DFT results

dhcp copper was studied in LAK, where its volume per atom equals 12.2 Å3/atom. In experiments on Cu (Fm-3m), the volume is 11.81 Å³/atom (diffraction).
ordered Sc₀.₈Ga₀.₂N (C2/m) ((100) in-plane biaxial strain of +2%, no out-of-plane cell relaxation) was studied in PET-OMat-S (machine-learned potential), where its strain energy per atom equals 12.87 meV per atom and its mean in-plane stress σ_∥ (positive = tensile) equals 8.772 GPa.
sodium metasilicate (Na₂SiO₃) (Cmc2₁) (+2.4% isotropic strain within the (010) plane) was studied in PBEsol+D3 (remark: doubtful), where its orientationally averaged effective hole mass (harmonic average) equals 3.211 m0.
Within PBEsol, In₃As₂Sb (Imm2) is found to have an E_form of -0.14 eV/atom.
rock-salt TiN (Fm-3m) (+1.5% uniaxial strain along [001]) was studied in PBE, where its density of states within about 0.2 eV of the Fermi energy equals 0.433 states/eV per atom, its average Fermi velocity equals 6.896 10⁵ m/s, its strain energy per atom equals 3.345 meV per atom and its applied uniaxial stress (σ > 0 for tension) equals 7.306 GPa.
Within PBE+D3(BJ), ordered Hf₀.₂Ti₀.₈Se₂ (P-3m1) (-2.4% isotropic strain within the (0001) plane) is found to have a density of states within about 0.4 eV of the Fermi energy of 0.313 states/eV per atom, a strain energy per atom of 11.06 meV per atom and a mean in-plane stress σ_∥ (positive = tensile) of -3.378 GPa.
Within PET-MAD-S 1.6 (machine-learned potential), Ta2CuAl5 (P4/mmm) is found to have a lowest ω_opt(Γ) (< 0 if imaginary) of 72.23 1/cm.
vacancy-ordered double perovskite Rb2TeCl6 (Fm-3m) (-3.6% biaxial strain in the (001) plane) was studied in AM05, where its electron band mass equals 0.59 m0.
Within PET-OMat-S (machine-learned potential), yttrium hafnate pyrochlore (-1% strain applied along the [110] axis) is found to have a strain energy per atom of 1.024 meV per atom and an applied uniaxial stress (σ > 0 for tension) of -2.510 GPa.
ordered Cd₀.₅Zn₀.₅Te (P3m1) was studied in PBE+D3(BJ), where its E_form equals -0.35 eV/atom.
Within PET-OMat-S (machine-learned potential), ZrWSi₄ (Amm2) is found to have a Voigt–Reuss–Hill shear modulus of 65.35 GPa and a Hill-averaged Young's modulus of 170.6 GPa.
Na2Mn3VO8 (R-3m) (at 8 GPa) was studied in WC, where its magnetic moment equals 0.70 Bohr magnetons per atom.
WIrCoAl (P4mm) was studied in SevenNet-0 (machine-learned potential) (remark: doubtful: it relaxed to a cell whose proportions differ from the given one's by over 8%; without LO-TO splitting), where its ω_max(Γ) equals 354 1/cm.
GaAlWO₆ (P-42₁m) was studied in PBE, where its B_0 equals 205 GPa.
Within HSE06, TiSi2O6 (C222) is found to have a calculated minimum vertical band gap of 6.047 eV.
Hf2CN (P2/m) was studied in TPSS, where its density of states within about 0.4 eV of the Fermi energy equals 0.222 states/eV per atom.
Within r²SCAN, cubic SrHfO3 (Pm-3m) is found to have a B_0 of 180 GPa.
CoNiAs2 (P-3m1) (-2.4% uniaxial strain along [11-20]) was studied in PBE, where its mean lateral strain ε_lat equals 0.862 %.
Within PBEsol+U, calcite-type FeBO3 (R-3c) (remark: not the ground state) is found to have a magnetic moment of 1.00 Bohr magnetons per atom.
wurtzite mercury sulfide (wurtzite starting geometry) was studied in r²SCAN, where its Voigt–Reuss–Hill shear modulus equals 14.60 GPa, its Hill-averaged Young's modulus equals 40.42 GPa, its second-order elastic constant C11 equals 78.84 GPa, its second-order elastic constant C12 equals 51.38 GPa, its second-order elastic constant C13 equals 42.85 GPa and its second-order elastic constant C33 equals 90.10 GPa.
SnGe3SSe3 (R3m) was studied in r²SCAN (remark: doubtful: it includes the strain energy of another functional's geometry), where its E_form equals -0.21 eV/atom.
Na₃NbSe₄ (I-43m) was studied in PBE (remark: doubtful), where its static ε_r equals 15.3.
Within PBE, alpha-manganese telluride is found to have a cell length a of 4.093 Å, a unit-cell edge length c of 6.414 Å, a density of 6.516 g/cc and a mean nearest-neighbour (NN) spacing of 2.856 Å. Measurements on it find a = 4.12, c = 6.69 Å (NiAs type) and a density of 6.062 g/cm³ (α, NiAs type, 298 K, X-ray unit cell volume).
Within PBEsol, ErZn5 (P6/mmm) is found to have a magnetic moment of 0.40 Bohr magnetons per atom.
ordered Ge₀.₁₂₅Si₀.₈₇₅ (Cm) (at p = 0.5 GPa) was studied in HSE06, where its calculated minimum vertical band gap equals 1.545 eV.
Within LDA, ordered Mo₀.₅W₀.₅O₃ (P4mm) is found to have a volume per atom of 13.4 Å3/atom.
Sn3MgO4 (P4mm) was studied in MACE-MPA-0 (machine-learned potential) (remark: doubtful: it includes the strain energy of another functional's geometry), where its E_form equals -1.66 eV/atom.
Within r2SCAN+D3(BJ), GaBNSb (P-6m2) (at p = 1 GPa) (remark: doubtful) is found to have a density of states within about 0.2 eV of the Fermi energy of 0.040 states/eV per atom.
Within GFN1-xTB (tight binding), a 2D form of ordered NbMo₀.₅W₀.₅S₄ (ε_biax = +0.5% in plane) is found to have a density of states within about 0.2 eV of the Fermi energy of 0.750 states/eV per atom, a strain energy per atom of 0.567 meV per atom and an average in-plane stress (tensile positive) of 0.482 N/m.
Within r²SCAN, titanium (Ti) (Im-3m) is found to have a density of states within about 0.2 eV of the Fermi energy of 2.228 states/eV per atom and an average Fermi velocity of 2.990 10⁵ m/s.
Cs₃NbO₈ (I-42m) was studied in PBEsol, where its static ε_r equals 9.6.
Within PBEsol, Ag₂SnBr₄Cl₂ (I4/mmm) is found to have a lowest ω_opt(Γ) (< 0 if imaginary) of -104.7 1/cm.